First-principles data

Compound	Symmetry	Case	experimental value	Functional	Remark	Result
Hf2ZrSe6	P-3m1	Bi substituting for Zr, 1 in 4	-	PBE	doubtful: it includes the strain energy of another functional's geometry	substitutional energy 4.47 eV
C	-	sheet	-	HSE03	-	calculated HOMO-LUMO energy gap ΔEHL 0.000 eV
Bi1 Sb3 Se1 Te5(0 1 0) surface	Cm	film thickness 4.3 Å	-	revPBE	doubtful: it includes the strain energy of another functional's geometry	specific surface energy 0.08 J m-2
bcc Fe	Im-3m	-	volume 11.78 Å³/atom (diffraction)	EAM (force field)	-	V/N 11.8 Å3/atom
rocksalt SnSb	Fm-3m	neutral Sb on the Sn site, 32-site supercell	-	LDA	-	electronic DOS in a window of about ±0.4 eV centered on the Fermi energy 0.479 states/eV per atom
C4 Hf3 Ta1	P4/mmm	Mo atom occupying a Ta lattice site, 1-in-4 replacement	-	r2SCAN	-	electronic DOS in a window of about ±0.4 eV centered on the Fermi energy 0.219 states/eV per atom
ordered CdBr1.5Cl0.5	Fmm2	-	-	PBE+D3(BJ)	-	density 4.291 g/cm3; average distance from each atom to its closest neighbor 2.564 angstrom; lattice parameter a 8.130 angstrom; unit-cell edge length b 8.250 angstrom; c 11.54 angstrom; mean nearest-neighbour (NN) distance of chlorine for a coordination number of 2 2.507 angstrom
half-Heusler MgNiBi(1 1 0) surface	-	film thickness 11.1 Å	-	PBE	-	specific surface energy 0.79 J m-2
TiVO4	Cmmm	(100) surface, 9.6 Å film	-	LDA	-	specific surface energy 0.96 J m-2
Ba3 In2 O6(1 0 1) surface	I4/mmm	film thickness 4.1 Å	-	PBEsol	-	ionization potential (IP) 4.53 eV
Mo2S3Se	P21/m	sheet, 1 layer	-	r2SCAN+rVV10	-	energy of cleavage 0.36 J m-2
Bi2 Te3	-	neutral Te vacancy (3-fold site) in a sheet, 35-site supercell	-	HSE06	-	ionization potential (IP) 5.15 eV
Al1 C1 Nb1 Ti1	P-3m1	neutral Nb on the Ti site, 32-atom cell, μi = μi(pure element)	-	PBEsol	-	defect formation enthalpy ΔHf 0.18 eV
Ag1 Al1 Mn2	P4/mmm	Cu atom occupying a Mn lattice site, doped with 25% copper	-	LDA	not the ground state	electronic DOS in a window of about ±0.4 eV centered on the Fermi energy 0.808 states/eV per atom; spin polarization around the Fermi energy -38.38 %; total spin magnetic moment of the cell 7.941 μB; largest single-site spin moment (m_max) 2.789 μB
Ag1 Se1	F-43m	neutral Ag vacancy, supercell of 32 atoms, under silver-rich conditions	-	PBEsol	doubtful	defect formation enthalpy ΔHf 0.97 eV
Al2 Ga1 P4 Sc1(1 1 0) surface	P4/mmm	film thickness 10.3 Å	-	r2SCAN+rVV10	-	electronic DOS in a window of about ±0.2 eV centered on the Fermi energy 0.277 states/eV per atom
As1 Ba1 Fe2 P1(1 0 0) surface	I4mm	film thickness 3.8 Å	-	PBEsol	doubtful	calculated direct gap Eg,dir 0.264 eV
Bi1 In1 Se3	P21/m	2D form, layer number N = 1	-	PBE+D3	-	E_form -0.40 eV/atom
Bi1 Cl4 Na1	-	2D form	-	PBE	-	calculated VBM–CBM gap 2.86 eV
Bi1 Ge1 Sb1 Te4	R3m	2D form, layer number N = 1	-	LDA	-	energy of cleavage 0.41 J m-2
gamma-InSe	R3m	sheet, 1 layer	InSe (layered, R3m): electron affinity 4.45 eV (few layers)	LDA	-	EA 4.77 eV
Fe3 Ni2(1 1 0) surface	C2/m	film thickness 3.7 Å	-	PBE	-	workfunction 4.15 eV
Al2 O3(11-20) surface	R3m	film thickness 4.5 Å	-	r2SCAN	-	average distance from each atom to its closest neighbor 1.763 angstrom; slab thickness d between the centres of the outermost atoms 4.155 angstrom; minimum nearest-neighbour distance 1.710 angstrom
alpha-Ga	-	substitutional Hg, 1-in-32 replacement	-	PBE	doubtful	substitutional energy 0.21 eV